Computed values

When sphalerite-type cadmium selenide is calculated with r2SCAN meta-GGA, the cell length a is 6.138 Å, the D_calc is 5.497 g cm⁻³, the mean nearest-neighbour distance is 2.658 Å, the smallest first-neighbour distance of selenium is 2.658 Å and the longest Se bond length in the first coordination shell is 2.658 Å. In the lab, CdSe (F-43m) shows a = 6.04 Å (zincblende, 298 K) and a density of 5.66 g/cm³ (zinc blende).
We ran r2SCAN meta-GGA on AuCa₂ (space group Cmce, no. 64) (uniaxially strained by -0.5% along [100]) and found that its cell length a is 4.414 Å, its cell length b is 7.057 Å, its c-axis length is 13.12 Å, its D_calc is 4.505 g cm⁻³, its mean nearest-neighbour distance is 2.924 Å and its smallest first-neighbour distance of calcium is 2.924 Å.
When BeZnSe₂ (space group I-42d, no. 122) is calculated with r2SCAN meta-GGA, the cell length a is 5.434 Å, the c-axis length is 10.71 Å, the D_calc is 4.880 g cm⁻³, the mean nearest-neighbour distance is 2.296 Å, the smallest first-neighbour distance of zinc is 2.444 Å and the longest Zn bond length in the first coordination shell is 2.444 Å.
We ran r2SCAN meta-GGA on Pd2Cl5F3 (space group Cm) (-2.4% biaxial strain in the (001) plane) and found that its cell length a is 9.352 Å, its cell length b is 7.537 Å, its c-axis length is 7.084 Å, its D_calc is 3.932 g cm⁻³, its mean nearest-neighbour distance is 2.107 Å and its smallest first-neighbour distance of palladium is 1.868 Å.
When Al₂CuPd (space group Fm-3m, no. 225) is calculated with r2SCAN meta-GGA, the cell length a is 6.014 Å, the D_calc is 6.839 g cm⁻³ and the mean nearest-neighbour distance is 2.604 Å.
We ran r2SCAN meta-GGA on Mo2IrNi (space group Pmm2) and found that its cell length a is 2.713 Å, its cell length b is 4.325 Å, its c-axis length is 4.752 Å, its D_calc is 13.19 g cm⁻³ and its mean nearest-neighbour distance is 2.662 Å.
When Be3CdZn2Te6 (space group P3m1) is calculated with r2SCAN meta-GGA, the cell length a is 4.188 Å, the c-axis length is 21.01 Å, the D_calc is 5.389 g cm⁻³ and the mean nearest-neighbour distance is 2.533 Å.
We ran r2SCAN meta-GGA on Ge8SiC (space group Imm2) (-3.6% biaxial strain in the (001) plane) and found that its cell length a is 3.701 Å, its cell length b is 3.704 Å, its c-axis length is 27.97 Å, its D_calc is 5.380 g cm⁻³, its mean nearest-neighbour distance is 2.295 Å and its smallest first-neighbour distance of carbon is 2.137 Å.
When NiAg₂O₂ (space group R-3m, no. 166) is calculated with DFT (PBEsol), the cell length a is 2.861 Å, the c-axis length is 24.80 Å, the D_calc is 8.685 g cm⁻³ and the mean nearest-neighbour distance is 2.195 Å. As measured, it has a = 2.919, c = 24.031 Å (diffraction).
When SrAgIn (space group Imm2) is calculated with r2SCAN meta-GGA, the cell length a is 4.980 Å, the cell length b is 7.992 Å, the c-axis length is 8.307 Å, the D_calc is 6.234 g cm⁻³ and the mean nearest-neighbour distance is 3.044 Å. Measurements on SrAgIn (Imm2) find a = 4.959, b = 7.947, c = 8.519 Å (X-ray diffraction, on the paper's own axes).
When ordered In₀.₄Ga₀.₆As₀.₈Sb₀.₂ (space group R3m, no. 160) (-1% isotropic strain within the (0001) plane) is calculated with r2SCAN meta-GGA, the cell length a is 4.151 Å, the c-axis length is 52.07 Å, the D_calc is 5.516 g cm⁻³, the mean nearest-neighbour distance is 2.533 Å, the smallest first-neighbour distance of antimony is 2.650 Å and the longest Sb bond length in the first coordination shell is 2.716 Å.
When Al₄PtCuIr₂ (space group C222, no. 21) is calculated with r2SCAN meta-GGA, the cell length a is 5.149 Å, the cell length b is 8.183 Å, the c-axis length is 5.217 Å, the D_calc is 11.35 g cm⁻³ and the mean nearest-neighbour distance is 2.573 Å.
We ran r2SCAN meta-GGA on CuAuSrSi₂ (space group I-4m2, no. 119) and found that its cell length a is 4.283 Å, its c-axis length is 10.12 Å, its D_calc is 7.232 g cm⁻³ and its mean nearest-neighbour distance is 2.622 Å.
We ran r2SCAN meta-GGA on ZnRh₅ (space group P4/mmm, no. 123) (+0.8% isotropic strain within the (001) plane) and found that its cell length a is 2.727 Å, its c-axis length is 11.07 Å, its D_calc is 11.69 g cm⁻³, its mean nearest-neighbour distance is 2.661 Å, its smallest first-neighbour distance of rhodium is 2.643 Å and its longest Rh bond length in the first coordination shell is 2.727 Å.
When CuSrGe (space group P6₃/mmc, no. 194) is calculated with DFT (PBEsol), the cell length a is 4.139 Å, the c-axis length is 9.205 Å, the D_calc is 5.443 g cm⁻³ and the mean nearest-neighbour distance is 2.699 Å.
We ran r2SCAN meta-GGA on WLa₂N₄ (space group Fddd, no. 70) and found that its cell length a is 6.758 Å, its cell length b is 10.69 Å, its c-axis length is 13.22 Å, its D_calc is 7.200 g cm⁻³ and its mean nearest-neighbour distance is 2.044 Å.
We ran r2SCAN meta-GGA on Rh₃Nb₂Ta (space group P4/mmm, no. 123) and found that its cell length a is 2.849 Å, its c-axis length is 11.55 Å, its D_calc is 11.96 g cm⁻³ and its mean nearest-neighbour distance is 2.776 Å.
We ran r2SCAN meta-GGA on α-silver gallium oxide (space group R-3m, no. 166) and found that its cell length a is 2.991 Å, its c-axis length is 18.63 Å, its D_calc is 7.232 g cm⁻³, its mean nearest-neighbour distance is 2.024 Å, its smallest first-neighbour distance of gallium is 1.998 Å and its longest Ga bond length in the first coordination shell is 1.998 Å. Experiment gives it a = 2.989, c = 18.534 Å (3-layer polytype, powder).
We ran r2SCAN meta-GGA on InLi₂RbBr₅Cl (space group P1, no. 1) (under an applied pressure of 1 GPa) and found that its cell length a is 6.636 Å, its cell length b is 6.668 Å, its c-axis length is 8.591 Å, its D_calc is 3.574 g cm⁻³, its mean nearest-neighbour distance is 2.659 Å and its smallest first-neighbour distance of rubidium is 3.162 Å.
When MoRu3Co2 (space group P-6m2) is calculated with r2SCAN meta-GGA, the cell length a is 2.689 Å, the c-axis length is 12.54 Å, the D_calc is 10.93 g cm⁻³ and the mean nearest-neighbour distance is 2.579 Å.
When Ni₅V (space group C2/m, no. 12) (uniaxially strained by +1.5% along [001]) is calculated with r2SCAN meta-GGA, the cell length a is 7.908 Å, the cell length b is 3.419 Å, the c-axis length is 5.052 Å, the D_calc is 8.866 g cm⁻³, the mean nearest-neighbour distance is 2.444 Å and the smallest first-neighbour distance of nickel is 2.443 Å.
We ran DFT (PBEsol) on LaAgPb (space group P63mc) and found that its cell length a is 4.863 Å, its c-axis length is 7.751 Å, its D_calc is 9.496 g cm⁻³ and its mean nearest-neighbour distance is 2.988 Å.
We ran HSE06 hybrid DFT on Na2PbGeSe4 (space group Cm) (+2.25% biaxial strain in the (010) plane) and found that its cell length a is 7.775 Å, its cell length b is 10.04 Å, its c-axis length is 6.404 Å, its D_calc is 5.130 g cm⁻³, its mean nearest-neighbour distance is 2.580 Å and its smallest first-neighbour distance of germanium is 2.358 Å.
We ran r2SCAN meta-GGA on LaMo2Si2C (space group P4/mmm) (+2.4% uniaxial strain along [110]) and found that its cell length a is 4.267 Å, its c-axis length is 5.460 Å, its D_calc is 6.667 g cm⁻³, its mean nearest-neighbour distance is 2.346 Å, its smallest first-neighbour distance of lanthanum is 2.730 Å and its longest La bond length in the first coordination shell is 2.730 Å.